Calculated properties

compound  space group  system  functional  remark  calculated smallest valence-to-conduction band gap at the same k-point [eV]  lab value
SiGe₅N₈  Pm  -  HSEsol  -  3.676  -
In₄Al₂P₃As₃  Pmm2  -  PBE  -  0.707  -
YTaO4  C2/m  -  revTPSS  -  4.430  YTaO4 (C2/c): optical gap 5.0 eV (single crystal, absorption edge from Tauc plots of polarized transmittance)
GeSiO₄  P2₁/c  (010) in-plane biaxial strain of +2.4%  HSE06@PBE  -  4.084  -
K₂ClBr  R3̄m  (0001) in-plane biaxial strain of +0.5%  GW (G0W0 from PBE)  -  7.289  -
In₅P₂As₃  R3m  (112̄0) in-plane biaxial strain of -1.5%  PBEsol  doubtful: the gap is so narrow that the bands may be crossed or inverted  0.044  In5P2As3 (alloy, F-43m): band gap 0.79 eV (film, 77 K, photoluminescence)
ScZnInO₄  R3m  under +1.5% shear between [0001] and [112̄0]  PBE+U  -  2.228  -
BiAlSb2Te6  R3m  +2.4% biaxial strain in the (0001) plane, other dimensions held  r²SCAN+D3(BJ)  -  0.648  -